With r²SCAN, we obtain for Ga₆P₂AsSb₃ (space group P3m1) (+3.6% [0001] uniaxial strain, lateral dimensions fixed) (remark: without LO-TO splitting) a highest phonon wavenumber at q = 0 (without LO–TO splitting) of 333 cm-1.

With HISS+SOC, we obtain for Ti2Pt (space group I4/mmm) (remark: without LO-TO splitting) a highest phonon wavenumber at q = 0 (without LO–TO splitting) of 355 cm-1.

Calculations on Na₂RbPS₄ (space group I-42m) with HSE06 (remark: doubtful: it includes the strain energy of another functional's geometry) yield a formation enthalpy of -1.02 eV atom⁻¹.

Calculations on Ca₂RhNiZn (space group Imm2) with r²SCAN yield a minimum optical phonon frequency ω_min at the Γ point (imaginary modes negative) of 113.2 cm-1.

With PET-OMat-S (machine-learned potential), we obtain for ZrNiGeSi (space group Pmn2₁) a volume of 15.4 Å3/atom.

With PBEsol, we obtain for SrMgAsO₄F (space group C2/c) (with the lattice vectors of CaMgAsO₄F) a static k value of 9.4.

Calculations on TiNbSn₂As₂ (space group P4mm) with r²SCAN (remark: without LO-TO splitting) yield a highest phonon wavenumber at q = 0 (without LO–TO splitting) of 276 cm-1.

With SG4, we obtain for In₄PBi₃ (space group P-43m) a volume of 34.3 Å3/atom.

With PBEsol, we obtain for FeAu₃ (space group Pmmn) (with the lattice vectors of TaAu₃) an average nearest-neighbor distance of 2.791 angstrom and a mean distance d_avg of the 12 nearest atoms from the Fe site of 2.877 angstrom.

With HSE06, we obtain for Cu₂As (space group Fm-3m) a volume of 15.4 Å3/atom. In the lab, Cu2As (P4/nmm) shows a volume of 14.21 Å³/atom (diffraction).

With HSE06, we obtain for YAgF₄ (space group P4/mmm) (with the lattice vectors of LaAgF₄) an average nearest-neighbor distance of 2.427 angstrom and a mean distance d_avg of the 8 nearest atoms from the Y site of 2.380 angstrom.

Calculations on Ba₂PdAgC (space group P4/mmm) with PBEsol yield a product of resistivity and electron mean free path in the ab plane of 28.59 10⁻¹⁶ Ω m², a c-axis resistivity scaling figure of merit (ρ_0λ) of 11.07 10⁻¹⁶ Ω m², a Poisson's ratio from the Hill-averaged bulk and shear moduli of 0.302, a polycrystalline P-wave velocity of 3.663 km s⁻¹, a transverse sound velocity v_t of the polycrystalline aggregate of 1.952 km s⁻¹ and a Θ_D (elastic) of 219.1 K.